Computed values

| Compound | Space group | System | Functional | Remark | Result | lab value |
|---|---|---|---|---|---|---|
| YNiIn2 | Cmcm | - | r²SCAN | - | a-axis lattice constant 4.313 angstrom; lattice constant b 10.47 angstrom; c-axis lattice parameter 7.299 angstrom; D_calc 7.605 g/cm3; mean nearest-neighbour distance 2.720 angstrom; average distance from Ni to its 9 nearest neighbors 2.816 angstrom | a = 4.315, b = 10.42, c = 7.3 Å (diffraction, on the paper's own axes) |
| AlHfZn4 intermetallic | P6/mmm | - | r2SCAN+D3(BJ)-ATM | - | heat of formation -0.2 eV atom⁻¹ | - |
| NiAgAl4 intermetallic | P4/mmm | - | HSE | - | heat of formation -0.3 eV atom⁻¹ | - |
| BaCuAl2 intermetallic | R-3m | - | AM05 | - | calculated E_gap 0.0 eV | - |
| chalcopyrite AgGaS2 | I-42d | - | HSE | - | a-axis lattice constant 5.770 angstrom; D_calc 4.609 g/cm3; mean nearest-neighbour distance 2.361 angstrom | a = 5.755 Å, density = 4.7 g/cm³ (chalcopyrite, 298 K) |
| half-Heusler GdPdSb | - | - | PET-OMat-S (machine-learned potential) | - | heat of formation -1.1 eV atom⁻¹ | - |
| high-pressure clinoenstatite (MgSiO3) | C2/c | (001) in-plane biaxial strain of -2.25%, no out-of-plane cell relaxation | MS1 | - | strain energy 10.14 meV per atom; average in-plane stress (σxx + σyy)/2 (tensile > 0) -7.047 GPa | - |
| tantalum selenide TaSe2 | R-3m | [1-100]–[11-20] shear strain: +3.38% | HSE06+D3(BJ) | - | density of states within about 0.2 eV of the Fermi energy 0.419 states/eV per atom; Fermi velocity averaged over the Fermi surface 6.455 10⁵ m/s; strain energy 4.797 meV per atom; shearing stress 2.233 GPa | - |
| Rb2CdF2Cl2 | I4/mmm | at 1.5 GPa | GGA-PBEsol | - | cell volume per atom 22 Å³ per atom | - |
| c-BAs | - | -1.5% strain applied along the [001] axis | r²SCAN | without LO-TO splitting | highest phonon wavenumber at q = 0 (without LO–TO splitting) 704 1/cm | unstrained BAs (zinc blende, F-43m): highest zone-centre phonon = 698 cm⁻¹ (single crystal, 294 K, Raman spectroscopy) |
| cadmium nitride Cd3N2 | P6_3/mmc | - | MACE-MPA-0 (machine-learned potential) | - | heat of formation 0.5 eV atom⁻¹ | Cd3N2 (Ia-3): formation enthalpy = 39.8 kcal/mol (298 K) |
| strontium scandium oxide SrSc2O4 | C2/m | - | r2SCAN+D3(BJ) | doubtful | hole effective mass (harmonic mean over directions) 3.054 m_e | - |
| silver manganese indium sulfide AgMnInS3 | P1 | -1% isotropic strain within the (001) plane | GGA-PBEsol | - | magnetic moment per atom 0.0 μB per atom | - |
| VRuAgZn intermetallic | F-43m | fixed VRuRhZn cell | r²SCAN | - | density of states within about 0.2 eV of the Fermi energy 0.681 states/eV per atom; Fermi velocity averaged over the Fermi surface 3.291 10⁵ m/s; spin polarization near the Fermi level 27.22 %; largest atomic spin magnetic moment 1.510 μ_B | - |
| Mg3Au4Al | P4/mmm | - | r²SCAN | - | cell volume per atom 17 Å³ per atom | - |
| Hf6SeS5 | P-62m | - | RPA@r2SCAN | - | heat of formation -1.5 eV atom⁻¹ | - |
| mercury gallium bismuth selenide HgGa4Bi4Se | R3m | - | r2SCAN+rVV10 | doubtful: it includes the strain energy of another functional's geometry | heat of formation -0.1 eV atom⁻¹ | - |
| ordered In0.25Ga0.75Te0.75Se0.25 | P3m1 | - | rVV10 | doubtful: the gap is so narrow that the bands may be crossed or inverted | calculated min. direct gap 0.079 eV | - |
| TlPbTeBr | R3m | fixed TlPbTeCl cell | r²SCAN | - | mean nearest-neighbour distance 3.204 angstrom; ⟨d⟩ from the Br site to its 6 NNs 3.296 angstrom | - |
| Mo3Pb | Pm-3n | - | PET-OMat-S (machine-learned potential) | - | longitudinal wave velocity of the polycrystalline aggregate 5.025 km/s; transverse elastic wave velocity in the polycrystal 2.648 km/s; Debye temperature (elastic) 340.9 K | - |
| MgLaYAl intermetallic | F-43m | - | PET-OMAD-S (machine-learned potential) | - | cell volume per atom 26 Å³ per atom | - |
| ordered Cs0.5Rb0.5AgS | P4mm | - | vdW-DF2 | - | frequency of the lowest Γ-point optical mode (negative values denote imaginary frequencies) 22.92 1/cm | - |
| HfZr2Au intermetallic | P4/mmm | - | MS-B86bl | - | cell volume per atom 21 Å³ per atom | - |
| FeAu3 intermetallic | I4/mmm | - | HSE | - | density of states within about 0.2 eV of the Fermi energy 0.227 states/eV per atom; spin polarization near the Fermi level 6.26 %; largest atomic spin magnetic moment 3.634 μ_B | FeAu3 (alloy, Fm-3m): ordered moment = 3 μB (for Fe, SQUID magnetometry) |
| Y2AgCu | P4/mmm | - | PET-MAD-S 1.6 (machine-learned potential) | - | single-crystal elastic constant C44 33.43 GPa; νH 0.300; longitudinal wave velocity of the polycrystalline aggregate 4.140 km/s; transverse elastic wave velocity in the polycrystal 2.214 km/s; Debye temperature (elastic) 261.0 K | - |
| MgGaBi intermetallic | F-43m | - | WC | doubtful: the gap is so narrow that the bands may be inverted | effective mass of electrons 0.14 m_e | - |
| copper vanadium telluride CuV2Te4 | C2/m | - | r2SCAN+rVV10 | - | magnetic moment per atom 0.5 μB per atom | - |
| LiZrNO | P-6m2 | - | DFT-LDA | - | cell volume per atom 12 Å³ per atom | - |
| Li2GeTe3 | Imm2 | - | BLYP | without LO-TO splitting | highest phonon wavenumber at q = 0 (without LO–TO splitting) 300 1/cm | - |
| ordered Ba0.5Ca0.5CdAg | P-3m1 | fixed BaCaAu2Ag2 cell | r2SCAN+SOC | - | density of states within about 0.2 eV of the Fermi energy 0.586 states/eV per atom | - |
| Ta2Nb7 intermetallic | C2/m | -2% isotropic strain within the (100) plane | PET-MAD-S 1.6 (machine-learned potential) | - | frequency of the lowest Γ-point optical mode (negative values denote imaginary frequencies) 73.18 1/cm | - |
| beryllium mercury sulfide BeHgS2 | P-4m2 | - | PET-MAD-S 1.6 (machine-learned potential) | - | bulk elastic modulus 76 GPa | - |